CaNiH3 (space group Pm-3m), Pb substituting for Ca, 1 in 8 / r²SCAN / density of states within about 0.4 eV of the Fermi energy 0.172 states/eV per atom
NaCu4Sb2(11-20) surface (space group R-3m), 6.4 Å thick layer / PBE / average nearest-neighbor distance ⟨dNN⟩ 2.587 angstrom / separation of the film's two opposite outermost atomic planes 5.128 angstrom / shortest interatomic distance d_min 2.423 angstrom
Ta4NbC5 (space group R-3m) / LDA / formation energy per atom -0.72 eV/atom
silica (space group Ima2) / HSE03 / computed max. energy gap near EF 7.144 eV / computed electronic gap between occupied and empty levels 7.144 eV [measured: SiO2 (phase not stated): band gap = 9.0 eV (indirect)]
C49 HfSi2 (space group Cmcm), (001) surface, 9.1 Å film / r²SCAN / vacuum work function 4.42 eV [measured: HfSi2 (Cmcm): work function = 4.51 eV (298 K)]
Ba4Hf3ZrS12 (space group P-1) / r²SCAN (remark: doubtful) / harmonic average of the effective mass of holes over crystal directions 0.411 mₑ
Na2Li2TeSe (space group R3m), neutral selenium vacancy (VSe), 24-atom simulation cell, with respect to the elemental phases / PBE+D3(BJ) (remark: doubtful: it includes the strain energy of another functional's geometry) / formation enthalpy 3.88 eV
thortveitite-type cadmium pyrovanadate(1 1 0) surface, 5.5 Å thick layer / MACE-MPA-0 (machine-learned potential) / E_surf 0.31 J m⁻²
MnPSeS2, sheet / PBE (remark: not the ground state; doubtful: it includes the strain energy of another functional's geometry) / mixing enthalpy ΔH_mix with respect to MnPSe3 and MnPS3 in the same 2D structure 7.998 meV per atom
Sn3Si7 (space group Cm), neutral Si vacancy (site 1 of 7), 30-atom cell, Sn-rich / PET-OMat-S (machine-learned potential) / formation enthalpy 1.77 eV
InAlP2 (space group P3m1) / PBEsol / mass density 3.717 g/cm3 / average nearest-neighbor distance ⟨dNN⟩ 2.415 angstrom / lattice parameter along the a axis 8.004 angstrom / unit-cell parameter c 6.563 angstrom / average distance d_avg from Al to the 4 nearest atoms 2.392 angstrom
AlIn2GaP3As (space group P1) / PET-OMat-S (machine-learned potential) / atomic volume 24.2 Å^3/atom
LiAgTe (space group F-43m), (110) surface, 11.5 Å film / PBE+D3(BJ) / computed Eg^dir 1.149 eV
4H-tin disulfide (space group P63mc) / LDA / atomic volume 21.7 Å^3/atom
ilmenite-type zinc metasilicate, neutral silicon antisite on the zinc site (SiZn), 40-atom simulation cell / PBE / mean outward displacement of first-shell atoms from the defect site -0.075 angstrom / largest displacement magnitude among host-lattice atoms 0.211 angstrom
Cd10SeSTe8 (space group Pm) / r²SCAN / average distance d_avg from S to the 4 nearest atoms 2.643 angstrom / average distance d_avg from Se to the 4 nearest atoms 2.735 angstrom
rock-salt niobium carbide, neutral interstitial carbon (C(i)), 32-atom simulation cell / PBE / density of states within about 0.4 eV of the Fermi energy 0.350 states/eV per atom
alpha-NiS (space group P63/mmc), (10-10) surface, 6.0 Å film / r²SCAN / computed band gap Eg 0.00 eV [measured: bulk NiS (hexagonal NiAs-type, low-temperature phase, P63/mmc): band gap = 0.15 eV (single crystal, optical reflectivity)]
KO3Br, slab model of the (11-20) surface, roughly 12 Å in thickness, outermost O sites occupied by Se / PBEsol+D3 / ionization energy 5.67 eV
TiWSi4 (space group F222) / PBEsol / density of states within about 0.2 eV of the Fermi energy 0.332 states/eV per atom
lithium manganese silicate (space group Fmm2), neutral silicon antisite on the manganese site (SiMn), 32-atom simulation cell / PBEsol / mean outward displacement of first-shell atoms from the defect site -0.208 angstrom / largest displacement magnitude among host-lattice atoms 0.354 angstrom
SiGe (space group P1) / PBEsol / computed max. energy gap near EF 0.412 eV / computed electronic gap between occupied and empty levels 0.412 eV [measured: Si0.5Ge0.5 (alloy, amorphous): optical gap = 1.45 eV (film, hydrogenated a-Si,Ge:H, about 50 at.% Ge, glow discharge, Tauc plot)]
Mg2CdC3N6 (space group C2/m) / mBJ / electron band mass 1.10 mₑ
Hf2SiAs3 (space group P-4m2) / revTPSS / density of states within about 0.4 eV of the Fermi energy 0.295 states/eV per atom
manganese distannide(1 0 1) surface (space group I4/mcm), 4.1 Å thick layer / PBE / vacuum work function 4.30 eV
ScBiSb2Te6, Ge substituting for Sb (site 1 of 2) in a sheet, 1 in 4 / PBE (remark: doubtful) / vacuum work function 4.80 eV
Sn3Ge5S4Se4 (space group Pm), freestanding sheet, 2-layer / r2SCAN+rVV10 (remark: doubtful) / electron affinity (EA) 4.36 eV
NbWS2Se2 (space group Cm), freestanding sheet, layer count 1 / PBE+D3(BJ) / cleaving energy 0.63 J m⁻²
SrCdSbF(1 0 0) surface (space group P4/nmm), 8.9 Å thick layer / RPBE / E_surf 0.48 J m⁻²
CuAu-ordered AlGaN2 / SevenNet-0+D3(BJ) (machine-learned potential) / excess enthalpy over a mechanical mixture of F-43m AlN and F-43m GaN -11.36 meV per atom
niobium phosphide(1 0 0) surface (space group I41md), 10.0 Å thick layer / PBEsol / E_surf 2.97 J m⁻²
HfZrCN (space group R3m), neutral hafnium vacancy (VHf), 28-atom simulation cell, with respect to the elemental phases / PW91 (remark: doubtful: it includes the strain energy of another functional's geometry) / formation enthalpy 5.29 eV